Computed values

1. beta-gallium selenide: r²SCAN+rVV10 theoretical smallest direct gap 1.46 eV [expt.: smallest direct gap 1.97 eV (powder, diffuse reflectance)]
2. Rb2Ba(CO3)2 (R-3m): DFT (r2SCAN) bulk modulus K 41 GPa
3. Ti8C2N3 (R-3m), spin-orbit: if heavy: linear response in r²SCAN electron-phonon coupling constant λ 0.32
4. Mg2Si (Fm-3m): rev-vdW-DF2 cell volume per atom 21.3 Å3/atom [expt.: volume 21.22 Å³/atom (diffraction)]
5. Al2SbAs (I-42d): Boltzmann equation in r²SCAN+rVV10 r2SCAN BTE coherent share of κ_lat at room temperature 1.00 %, lattice thermal conductivity anisotropy ratio κ_max/κ_min at room temperature (BTE, r2SCAN) 1.08, 300 K lattice thermal conductivity (LTC) in the lowest-κ direction from r2SCAN Boltzmann transport calculations 39.49 W/(m K), average phonon broadening relative to mode frequency at room temperature from the BTE with the r2SCAN functional 0.20 %, average κ_lat (r2SCAN+vdW, 300 K) 41.64 W/(m K)
6. alpha-rubidium azide (I4/mcm): r²SCANh theoretical smallest direct gap 5.47 eV, theoretical SOC-corrected band gap 5.47 eV, ρ_calc 2.85 g cm⁻³, energy relative to the most stable decomposition products -60 meV per atom [expt.: density 2.79 g/cm³ (tetragonal, 298 K)]
7. HfSe2S (P2_1/m): hybrid DFT (HSE06) theoretical band-gap energy 1.07 eV
8. Sc2GeP (I4_1/amd): DFT (r2SCAN) theoretical band-gap energy 0.00 eV
9. GdCo12B6 (R-3m): DFT (r2SCAN) formation energy per atom -0.24 eV per atom
10. K2GeSe4 (P21/c): perturbation theory (r²SCAN) ε∞ used in AMSET 4.7
11. La8Ge5Te (I-4): DFT (r2SCAN) cell volume per atom 30.0 Å3/atom
12. Ba2Zn3In5 intermetallic (Ibam), (1 3 0) face: DFT (r2SCAN) surface formation energy 0.69 J m⁻²